First-principles data

- MnPt3O8 in No. 166: HSE optical permittivity ε_opt 6.65, refractive index 2.58, Δn 1.144, below-gap reflectance 0.195, electronic contribution to the polarizability 21.5 Å³ per formula unit
- yttrium disulfide (YS2) in No. 12: r²SCAN optical permittivity ε_opt 6.21, ionic dielectric constant 4.98, refractive index 2.49, Δn 0.379, below-gap reflectance 0.183, electronic contribution to the polarizability 10.4 Å³ per formula unit
- potassium cadmium trichloride (KCdCl3) in No. 62: r2SCAN and r2SCAN+rVV10 optical permittivity ε_opt 3.00, ionic dielectric constant 4.07, refractive index 1.73, Δn 0.045, below-gap reflectance 0.072, electronic contribution to the polarizability 12.0 Å³ per formula unit; vs experiment: refractive index 1.7 (powder, at 589 nm, least principal value, grain immersion in white light)
- SrZr3O4F6 in No. 225: r²SCAN optical permittivity ε_opt 3.45, ionic dielectric constant 13.3, refractive index 1.86, Δn 0.000, below-gap reflectance 0.090, electronic contribution to the polarizability 17.5 Å³ per formula unit